HSEsol run on VGeP [I4mm] finished: mean atomic volume = 12.8 A^3/atom
r2SCAN run on Ta4Nb4MnFe [Cmmm], uniaxial strain ∥ [010]: +1.6% finished: mean atomic volume = 16.5 A^3/atom
HSE06 run on TaNb2WO6 [R3] finished: mean atomic volume = 11.1 A^3/atom
OFR2 run on ordered Mg0.25Zn0.75S [P-43m] finished: mean atomic volume = 20.0 A^3/atom
PBEsol run on Ca4Bi2O [I4/mmm] finished: mean atomic volume = 25.8 A^3/atom
PBEsol run on Ti4Pt4Pb3Si [Pmm2] finished: mean atomic volume = 19.4 A^3/atom
r2SCAN run on ordered CoNiAs0.75P0.25 [I4mm] finished: mean atomic volume = 11.9 A^3/atom
LDA run on AgCNS [Cm] finished: mean atomic volume = 20.7 A^3/atom [experiment: AgCNS (C2/c): volume = 18.00 Å³/atom (293 K, diffraction)]
PBEsol run on CdBeZn2S4 [R3m] finished: mean atomic volume = 19.2 A^3/atom
PBEsol run on Sr3ZnO4 [I-42m] finished: mean atomic volume = 16.4 A^3/atom
optB88-vdW run on ordered Hf0.5Ti0.5Te2 [P2/m], pressurized to 1.5 GPa finished: mean atomic volume = 28.8 A^3/atom
TM run on Rb2TiF4Cl2 [C2/m] finished: mean atomic volume = 19.9 A^3/atom
r2SCAN+D3(BJ) run on ordered Sn0.5Ge0.5Se2 [C2/m], under biaxial strain of -1.5% in the (100) plane finished: mean atomic volume = 24.2 A^3/atom
HSE06 run on BaCd2Sb [P4mm] finished: mean atomic volume = 33.3 A^3/atom
LDA run on montroydite (HgO) [Pnma] finished: mean atomic volume = 15.4 A^3/atom [experiment: volume = 16.07 Å³/atom (diffraction)]
r2SCAN run on Sc2HfTaO [P4/mmm] finished: mean atomic volume = 17.2 A^3/atom
HSE06 run on CsKSe [P4/nmm] finished: mean atomic volume = 40.5 A^3/atom
r2SCAN run on RaAuOF [P4/nmm] finished: mean atomic volume = 18.4 A^3/atom
r2SCAN run on Al2BiSbTe4 [P2/m], pressurized to 2 GPa finished: mean atomic volume = 27.1 A^3/atom
HISS+SOC run on LaRhP [I41md] finished: mean atomic volume = 20.2 A^3/atom
PBEsol+D3 run on BSi2P [I-42d], pressurized to 2 GPa finished: mean atomic volume = 15.0 A^3/atom
PBEsol run on VTiCN [R3m] finished: mean atomic volume = 9.1 A^3/atom
TM run on ordered SrMgSi0.5Ge0.5 [P4mm], uniaxial strain ∥ [110]: -2.25% finished: mean atomic volume = 25.0 A^3/atom
GFN1-xTB (tight binding) run on Ga2AlPAs2 [P3m1], pressurized to 4 GPa finished: mean atomic volume = 21.6 A^3/atom